r2SCAN+rVV10 run on Pca2₁ HfO2 with Sc on 6.25% and Nb on 6.25% of the cation sites, σ = 0, Hf28Sc2Nb2O64 SQS (one configuration), homogeneous P reversal through P4_2/nmc (remark: this method missed its lab check; real films switch at far lower fields) finished: theoretical intrinsic coercivity from the steepest slope of the polarization-reversal path, forward = 18.4 MV/cm, ideal coercive field from the steepest point of the switching energy profile, backward = 18.7 MV/cm
a collision-limit estimate on CCSD(T)//PBE0-D3(BJ) with Lindemann falloff run on gas-phase reaction CH3C(CH3)NC(CH3)O → CH3C(CH3)N + CH3CO (remark: not checked against measurements) finished: log₁₀ kub (s⁻¹), upper bound at T = 300 °C and p(N2) = 100 Pa = -9.4
CCSD(T)//ωB97X-D3(BJ) run on gas-phase dissociative ionization e⁻ + Ti(OtBu) → Ti + OtBu⁺ (rearranged) + 2 e⁻ (remark: not checked against measurements; a ground state's spin is unsure; spin-contaminated) finished: thermochemical threshold at 0 K = 10.15 eV
ωB97M-V/SMD//B3LYP-D4 run on second intermediate in the aqueous oxidation of the Si-Si bond of Si(OH)3-SiH2OH (a cluster model of silicon) by HO2⁻, 3 further explicit waters, etchant at 1 mol/L, multistep oxidation; at this point: adduct finished: Si-Si WBO (bond to leaving group) = 0.81, IAO atomic charge at the Si centre = 1.50 e, charge of the departing Si atom in the intrinsic atomic orbital basis = 0.70 e
ωB97X-D3(BJ) run on TS for the homogeneous vapor-phase exchange of ligands that converts Rh(CH2CHCH2)3 and SiH2I2 into Rh(CH2CHCH2)2I and SiH2ICH2CHCH2, S = 0 pathway finished: d(Rh–C) of the breaking bond = 2.30 Å, Mayer bond index of the breaking Rh···C bond = 0.91, d(Si–I) of the breaking bond = 2.75 Å, Mayer bond index of the breaking Si···I bond = 0.67, forming Rh–I bond length = 3.95 Å, Mayer bond order of the forming Rh-I bond = 0.07
rev-vdW-DF2 run on Ir(acac)(CO)2 adsorbed on Si-terminated IrSi(011) (axes b < a < c) precovered with 6.4 Cl per nm², 1.57 nm² cell, acac: acetylacetonate (remark: the surface itself rearranges; the layer rearranges into a higher form than its reference, and a lower one may exist) finished: sum of net atomic Bader charges over the adsorbate = -0.90 e, work function change upon adsorption, ΔΦ = -0.80 eV, maximum harmonic vibrational wavenumber of the adsorbate = 3111 cm-1
r2SCAN + Boltzmann transport with electron-phonon scattering run on tetragonal AlPPt5 (P4/mmm, no. 123) (remark: this method missed its lab check) finished: ρa(295 K), phonon-limited = 24.8 μΩ cm, phonon-limited electrical resistivity along c at 295 K = 15.8 μΩ cm, electron-phonon resistivity ρe-ph at 295 K (inverse of the orientationally averaged conductivity) = 20.8 μΩ cm, carrier mean free path of the electrons at 295 K, as the ρλ product over the electron-phonon resistivity = 18.8 nm
ωB97X-D3(BJ) run on pre-reaction adduct of Mo(CO)5 and Si(NH2)4 on the gas-phase pathway to MoH(NHSi(NH2)3)(CO)5, singlet; second reactant: a molecular model of an amino group; surface modeled: silicon nitride finished: ΔS(298 K, 1 bar) relative to separated reactants = -168.7 J/(mol K), Σq_Hirshfeld (atoms of reactant 1) = -0.19 e
HSE06 on r2SCAN geometries run on Ga-Zn-O in the amorphous phase (Ga:Zn at. ratio 5:1), Ga atom (neighbours O at 1.89, 1.93, 1.94, 1.99 and 2.06 Å; nearest metal Zn at 2.69 Å; 3.8 Å from the defect) at an O vacancy (charge +1; the missing O was bonded to 3 Ga; nearest metals Ga at 1.6 Å, Ga at 1.7 Å, Ga at 2.6 Å, Ga at 3.3 Å and Ga at 3.4 Å) (remark: a learned potential made the glass; the structure isn't a minimum in HSE06; this form is never the stable one in HSE06) finished: s-like net spin within the atom's PAW radius = -0.001 electrons, l = 1 projected spin population in the atom's PAW augmentation sphere = -0.001 electrons, l = 2 spin population in the atom's PAW augmentation sphere = 0.000 electrons
DFT-r2SCAN run on a-In–Ga–Zn–O with cation ratio In:Ga:Zn = 4:1:1, In atom (with a share of the trapped electrons; neighbours O at 2.22, 2.26, 2.30, 2.34 and 2.35 Å; nearest metal Zn at 2.60 Å; 2.82 Å from the defect) at interstitial H (charge -1; as a hydroxyl; nearest metals Zn at 2.5 Å, In at 2.8 Å, In at 2.8 Å, Ga at 3.0 Å and Ga at 3.1 Å) (remark: not checked against measurements; a learned potential made the glass; it may ionize in a larger cell; metals trap two of the electrons, and in HSE06 such forms are almost never as stable as charge +1; without the cell's charged background, about 0.2 eV higher per unit of positive charge; with the core hole its sign may differ) finished: In 1s binding energy shift without final-state effects, relative to the In average in the defect-free film = 0.14 eV, In 1s binding energy shift without final-state effects, relative to the same atom in the absence of the defect = -0.04 eV
r2SCAN + transition-state theory run on H at an interstitial site in amorphous In-Ga oxide (In:Ga = 1:1 at. ratio), independent structural model 4 with 180 atoms (remark: a learned potential made the glass; the activation energy is too high, to judge by measurements) finished: base-10 logarithm of the defect diffusivity in cm²/s at 100 °C, Fermi energy at the conduction band edge, with trapping at charge -1 = -18.0, base-10 logarithm of the defect diffusivity in cm²/s at 200 °C, Fermi energy at the conduction band edge, with trapping at charge -1 = -14.5, base-10 logarithm of the defect diffusivity in cm²/s at 300 °C, Fermi energy at the conduction band edge, with trapping at charge -1 = -12.2, base-10 logarithm of the defect diffusivity in cm²/s at 400 °C, Fermi energy at the conduction band edge, with trapping at charge -1 = -10.7
r2SCAN on r2SCAN+rVV10 geometries run on unsupported (101) nanosheet comprising 16 cationic layers of orthorhombic Pca21-ZrO2, bare slab, polar direction along c, face labels follow the polarization of the bulk-truncated structure (remark: not checked against measurements; the film left that phase as it relaxed, and what it became depends on the search) finished: surface excess energy per unit area relative to the parent crystal, averaged over both sides = 1.898 J/m2, ΔE vs. bulk monoclinic (P21/c) = 324.5 meV per cation, electron potential energy in vacuum outside the positive polar surface minus that outside the negative one = 0.00 eV
PBE0-D3(BJ) run on the gas-phase reaction Te(OiPr)2 + H2O → Te(OH)(OiPr) + iPrOH finished: magnitude of the imaginary vibrational frequency at the first-order saddle point = 183 cm-1, d(O-H) of the breaking bond in the transition state = 1.441 Å, d(Te-O) of the breaking bond in the transition state = 2.189 Å, r‡(O···H), forming = 1.050 Å, r‡(Te···O), forming = 2.218 Å
ωB97M-V/SMD//B3LYP-D4 run on cleavage of the Ge–H bond in the GeH(SiH3)F–H cluster model of SiGe by HF2⁻ in aqueous solution, 1 M etchant, 3 more waters treated explicitly, associative channel (remark: this method missed its lab check; the change with temperature is unreliable; ωB97M-V's barriers for Ge and SiGe are far above those from measured etch rates) finished: effective activation Gibbs energy at 80 °C (maximum rise above the lowest preceding minimum, reactants included) = 126.1 kJ/mol, log10 of the reaction rate per bond in 1/s from the Eyring equation at 80 °C with 1 M etchant = -5.8
r2SCAN+rVV10 run on SiMe3Cl adsorbed on Si(100)-(2×1), with one NH2 and one H on each dimer, and every NH2 on the same side of the row, coverage 0.85 per nm², intact finished: d_min(H···Cl) for N-H···Cl hydrogen bonds donated by the surface = 2.53 Å, largest-magnitude change in Si-Cl bond length on adsorption (signed) = 0.022 Å
HSE06 ΔSCF on r2SCAN geometries run on 4H-CSi, complex formed by a Si-site vacancy and a F dopant on a C site, 4H polytype, charge -1, on the Si site with 4 C at 1.88 to 1.89 Å and the C site with 4 Si at 1.88 to 1.90 Å, atom: C with 3 Si at 1.77 to 1.79 Å, 2.0 Å from the defect (remark: such values missed their lab check) finished: C 1s XPS chemical shift vs. the equivalent site in the defect-free crystal = -2.40 eV, C 1s BE shift referenced to the mean over C sites in the pristine host = -2.43 eV
DFT-PBEsol run on cubic Cu (Fm-3m, no. 225), step along [011] on the (100) surface, no reconstruction, monolayer-high (remark: the same calculation in r2SCAN+rVV10 missed its lab check) finished: isolated-step energy per unit length (extrapolated from terrace widths of 3.8 to 13.9 Å) = 63.7 meV/Å
r2SCAN+rVV10 run on rhodium cluster containing 2 atoms on alpha-cristobalite SiO2(101), single silanol density 4.9 per nm², most stable structure located, not reacted with the substrate (remark: this method missed its lab check; rests on an intact structure that is metastable against reacting with the surface) finished: energy per atom relative to the bulk metal = 3.86 eV, binding energy per atom relative to free atoms (positive = bound) = 1.93 eV
r2SCAN ΔSCF run on W(001)/o-Hf0.5Zr0.5O2/W(001) capacitor with an excess of 6.0 O/nm², Zr atom (bonded to 6 O at 2.02 to 2.16 Å; 3.4 Å from the defect's centre; 3.0 Å into the orthorhombic Hf0.5Zr0.5O2 from the electrode's outer plane that the polarization points towards) at Cl on O's site (1.5 Å into the orthorhombic Hf0.5Zr0.5O2 from the electrode's outer plane that the polarization points towards) in a stack (remark: atoms' shifts narrowly missed their lab check; one small model of the interface; the stack has a lower, rebuilt form; includes a wider rearrangement of the stack; a final state screened by an electron from the metal, up to 1 eV under the poorly screened one; the oxide's binding energies are probably too high) finished: EB^F(Zr 3d, solid) − EB^V(Zr 3d, ZrF4 gas) = -9.55 eV
DFT-r2SCAN run on underdense amorphous InGaZnO4 of density 5.24 g/cm³, O atom (bonded to 2 In and 2 Zn at 1.92 to 2.23 Å), pristine, quenched model 3 (remark: such values missed their lab check; a learned potential made the glass) finished: C_Q(¹⁷O) = 1.98 MHz, quadrupolar asymmetry = 0.87
rev-vdW-DF2 run on stack of α-In2Se3 (fourfold side down), α-In2Se3 (fourfold side up) and α-In2Se3 (fourfold side down) (bottom to top) in AbBcA BcAaB AbBcA stacking, stacking sequence read from the bottom up, capital letters denote anions (remark: not checked against measurements) finished: interlayer gap d between layers 1 and 2 from the bottom, measured between facing atomic planes = 2.842 Å, interlayer gap d between layers 2 and 3 from the bottom, measured between facing atomic planes = 3.093 Å
r2SCAN+rVV10 run on one Mo atom adsorbed on two Au monolayers grown pseudomorphically on Ru(0001) (remark: the added element's arrangement is assumed) finished: nearest-neighbour distance to Au at the saddle point for the most facile hop = 2.77 Å, height h at the TS of the most favorable hop, above the top atom of the clean surface = 2.14 Å, Bader charge at the transition state of the lowest-barrier hop = 0.72 e, absolute value of the Hirshfeld-projected spin moment on the adatom, easiest-hop TS = 4.23 μB
DFT-r2SCAN run on interstitial-type H defect near the boundary of non-crystalline HfO2 on non-crystalline InGaZnO4, depth of 5.4 Å in amorphous InGaZnO4 from interface 2, 1 O neighbor(s) in charge state +1, 1 O neighbor(s) in charge state -1 (remark: one site in one model; one charge is only metastable; the H stays a proton, with its electrons on the stack's own atoms; its depth differs with its charge; the same calculation in HSE06 missed its lab check) finished: ε(+1/0) − E_VBM, a-InGaZnO4 = 3.30 eV
transition-state theory on RPBE with PBEsol's prefactor run on lone Mo ad-atom on V(110) (remark: the same calculation in r2SCAN+rVV10 missed its lab check on barriers; the slab's magnetism may be an artefact) finished: single-path hopping rate in the most favorable direction at 25 °C = 1.8e+08 s⁻¹, single-path hopping rate in the most favorable direction at 100 °C = 1.1e+09 s⁻¹, single-path hopping rate in the most favorable direction at 250 °C = 9.5e+09 s⁻¹, single-path hopping rate in the most favorable direction at 400 °C = 3.1e+10 s⁻¹
B2GP-PLYP-D3(BJ)//ωB97X-D3(BJ) run on gaseous BH2(NH2), name: aminoborane finished: vertical IP = 11.28 eV
HSE06 on r2SCAN+rVV10 geometries run on rock salt Al0.67Sc0.33N with Zn on 18.8% of the cation sites and compensating vacancies on 6.25% of the N sites, stress-free, one quasi-random Al23Sc16Zn9N45 cell (remark: not checked against measurements) finished: VBM relative to wurtzite, aligned at the anions = 0.77 eV, conduction band edge position relative to the wurtzite conduction band edge, aligned at the anions = 0.49 eV
r2SCAN+rVV10 run on (Ca, Hf)-codoped w-GaN with Ca on 25% and Hf on 25% of cation sites, zero external stress, random alloy modelled by one Ga24Ca12Hf12N48 SQS finished: crystallographic density = 6.313 g/cm3, effective frequency of polar phonons polarized perpendicular to c = 484 cm-1, effective polar phonon frequency parallel to c = 416 cm-1
rev-vdW-DF2 run on EtCp + O → cyclo[C(CHCH3)CHCHCHCH] + OH (all species adsorbed on Ir(211)) finished: C–H distance in the transition state, breaking bond = 1.40 Å, d(H–O) at the transition state for the incipient bond = 1.22 Å, abs(ν_imag) at the TS, rigid slab = 1388 cm-1, net QTAIM charge on the adsorbate in the transition state = -0.70 e, zero-point energy contribution to the forward activation barrier = -0.17 eV
rev-vdW-DF2 run on Pt2Si (I4/mmm) finished: formation energy from the elements = -0.67 eV/atom [observed: formation enthalpy = -190 kJ/mol (298.15 K, calorimetry)]
r2SCAN on r2SCAN+rVV10 geometries run on borophosphosilicate glass with three B and two P to 14 Si (modelled as Si28B6P4O75), reaction P=O + H2O → P(OH)-OH of one molecule with one P=O bond, mean over 3 typical bonds (remark: barely checked against measurements; the glass is a bond-switching model; probably about 0.2 eV too low, to judge by coupled cluster on molecules; at some sites it includes the molecule's move from another atom, where it may react more easily) finished: E_act with respect to the molecule's most favorable state next to the bond = 1.58 eV
RPBE + defect scattering theory run on cubic Ag (Fm-3m, no. 225), substitutional Mg dopant finished: Δρ0/c in the dilute limit = 0.473 μΩ cm per at.%
LC-ωPBE-D3(BJ)/SMD//B3LYP-D4 run on aqueous cleavage of the Si-O bond of Si(CH3)-O at a corner of the cage Si4O6, whose other corners bear H (a cluster model of a low-k organosilicate) by H3PO4, 1 M etchant, 3 more waters treated explicitly, associative channel (remark: this method missed its lab check; the change with temperature is unreliable) finished: log10 of the reaction rate per bond in 1/s from the Eyring equation at 80 °C with 1 M etchant = 1.4, log10 of the reaction rate per bond in 1/s from the Eyring equation at 160 °C with 1 M etchant = 1.5